crystal; symmetry; system; method; remark; result; experiment
Fe₄LaNi₅Y₂; C2, #5; -; MACE-MPA-0 (machine-learned potential); -; "isotropic shear modulus μ (Hill approximation) 46.39 GPa; VRH Young's modulus 121.6 GPa; highest Γ-point phonon frequency of the simulation cell 241.0 cm⁻¹; ΔH_mix relative to LaY₂Ni₉ (R3̄m) and LaY₂Fe₉ (R3̄m) 36.07 meV atom⁻¹; Poisson's ratio (Voigt–Reuss–Hill average) 0.310; longitudinal acoustic velocity (polycrystalline average) 4.745 km/s"; -
delafossite silver aluminate; R3̄m, #166; Rh incorporated on the Ag sublattice (RhAg), 1 in 7; r²SCAN; -; "unit-cell parameter a 2.870 Å; length of lattice vector c 18.32 Å; average distance from the dopant site to its 2 nearest neighbors 2.075 Å; atomic volume change ΔΩ/Ω_0 -1.055 %"; -
NiCu3Al3; R3m; (11-20) surface, 6.7 Å film; EAM (force field); -; surface energy σ 1.48 J/m²; -
Ga₇N₄P₃; R3m, #160; Si incorporated on the P sublattice (SiP) (site 2 of 3), 16.7% Si; r²SCAN; -; calculated gap between the highest occupied and lowest unoccupied levels 0.000 eV; -
MgZr3Rh4; R-3m; -; r2SCAN+D3(BJ)-ATM; -; atomic volume 17.0 Å³ per atom; -
CaNi₄Si₂; P4₂/mnm, #136; (001) face, 3.6 Å film; r²SCAN; -; N(E) within ~0.2 eV of E_F 0.817 states/eV per atom; -
HfMgPt₂Sr; I4̄m2, #119; (100) face, 4.3 Å film; HISS+SOC; -; work function φ 3.03 eV; -
C₃Mo₂W₄; Cm, #8; (010) face, 4.5 Å film; HSE; doubtful: it includes the strain energy of another functional's geometry; surface energy σ 3.41 J/m²; -
BeMgTe₄Zn₂; P3m1, #156; (112̄0) face, 8.5 Å film; HISS; -; valence band maximum below the vacuum level 6.22 eV; -
Cu₃Nb₂O₈; P1̄, #2; As incorporated on the Nb sublattice (AsNb), 1 in 4; N12-SX; not the ground state; "total magnetic moment per cell 5.995 μB; maximum local spin moment 0.746 μB"; -
UAs; Pm-3m; neutral U vacancy, 32-atom cell; GGA-PBEsol; -; "mean outward relaxation of the nearest neighbours around the defect 0.036 Å; largest displacement of a host atom 0.196 Å"; -
ZrTa2C; Cmmm; (100) surface, 4.8 Å film; MGGAC; -; calculated band-gap energy 0.00 eV; -
cesium peroxide; Cmce, #64; (110) face, 10.6 Å film; r²SCAN; -; surface energy σ 0.24 J/m²; -
Ga2Te5; I4/m; Mn substituting for Te (4-fold site), 1 in 20; r²SCAN; -; "calculated maximum gap around the Fermi energy 0.826 eV; calculated gap between the highest occupied and lowest unoccupied levels 0.826 eV"; Ga2Te5 (I4/m): smallest direct gap = 1.36 eV (film, optical absorption corrected for scattering)
CoHfSi₂Zr; C2/m, #12; (010) face, 5.8 Å film; r²SCAN; -; surface energy σ 2.61 J/m²; -
Nb2CSTe; P3m1; -; rVV10; -; "isotropic shear modulus μ (Hill approximation) 45.86 GPa; VRH Young's modulus 113.6 GPa; C11 222.4 GPa; C12 52.41 GPa; C13 24.20 GPa; C33 84.39 GPa"; -
C₁₀Hf₃Ta₄TiV₂; Pm, #6; -; r²SCAN; -; atomic volume 11.0 Å³ per atom; -
ordered Ge₂.₅Si₄.₅C; Pmm2, #25; neutral vacant Si site (VSi) (site 6 of 6), 32-atom cell, from the pure elements; PET-OMat-S (machine-learned potential); -; E_form 2.61 eV; -
Nb₃Ru₅Ti₂; C2/m, #12; -; SevenNet-l3i5 (machine-learned potential); without LO-TO splitting; maximum zone-center phonon frequency (no LO-TO splitting) 196 cm⁻¹; -
Cu3NbS3Se; R3m; -; LDA; -; "calculated maximum gap around the Fermi energy 1.521 eV; calculated gap between the highest occupied and lowest unoccupied levels 1.521 eV"; -
Al₈Cu₂IrRu; P422, #89; -; HSE; -; N(E) within ~0.4 eV of E_F 0.360 states/eV per atom; -
TaIrSi; P21/m; Bi substituting for Si (next to 5 Ir and 4 Ta), 1 in 12; r2SCAN+SOC; -; N(E) within ~0.4 eV of E_F 0.356 states/eV per atom; -
RhRu₅Ta₆; C2/m, #12; -; PET-OMAD-S (machine-learned potential); without LO-TO splitting; maximum zone-center phonon frequency (no LO-TO splitting) 235 cm⁻¹; -
O₅Sc₂Sr₂; C2/m, #12; (110) face, 7.7 Å film; HISS; doubtful: it includes the strain energy of another functional's geometry; surface energy σ 1.11 J/m²; -